DFT results

| compound | space group | case | experimental value | theory | volume [Å³/atom] |
|---|---|---|---|---|---|
| Al8CuNi6Pt | Pmmm | -0.5% uniaxial strain parallel to [001] | - | DFT (LDA) | 11.9 |
| pyrochlore-type In2O7Si2 | - | at 6 GPa | In2O7Si2 (C2/m) at ambient pressure: volume 11.89 Å³/atom (300 K, diffraction) | DFT-r2SCAN | 9.4 |
| FePd2Pt | Fmmm | ferromagnetic (100) planes stacked antiferromagnetically | - | DFT-PBE | 14.7 |
| ordered SnHf0.5Zr0.5O3 | P4/mmm | - | - | SevenNet-l3i5 (machine-learned potential) | 14.5 |
| In3Al2P3As2 | Cm | - | - | DFT-PBEsol | 24.2 |
| AlN | Fm-3m | +1% uniaxial strain along [111] | unstrained AlN (P63mc): volume 10.43 Å³/atom (diffraction) | PBEsol+D3 | 8.3 |
| AgCdInSb2 | Cmc21 | +1% biaxial strain in the (001) plane | - | DFT-PBE | 26.6 |
| AlHf4N3 | P63/mmc | ε_biax = +0.5% in the (0001) plane | - | PET-MAD-S 1.6 (machine-learned potential) | 13.7 |
| Bi2Pb2Se5 | P-3m1 | - | - | rev-vdW-DF2 | 29.1 |
| Ba2CuHgO4 | P4/mmm | ε_biax = +1.6% in the (100) plane | - | PET-OMat-S (machine-learned potential) | 19.4 |
| Sb2Te3 | Pnma | - | Sb2Te3 (R-3m): volume 31.24 Å³/atom (diffraction) | PET-OMAD-S+D3(BJ) (machine-learned potential) | 29.3 |
| B1 BrLi | - | at 1 GPa | BrLi (Fm-3m) at ambient pressure: volume 20.81 Å³/atom (diffraction) | PBE+D3(BJ) | 19.0 |
| zincblende GaN | - | - | GaN (P63mc): volume 11.52 Å³/atom (diffraction) | GFN1-xTB (tight binding) | 12.9 |
| BiSbSe4Sn | R3m | +1% uniaxial strain parallel to [0001] | - | DFT-PBEsol | 25.9 |
| CdCl2 | R-3m | - | volume 24.94 Å³/atom (diffraction) | DFT (LDA) | 23.2 |
| Ga3O6Sc | Cm | - | - | MACE-MPA-0 (machine-learned potential) | 10.9 |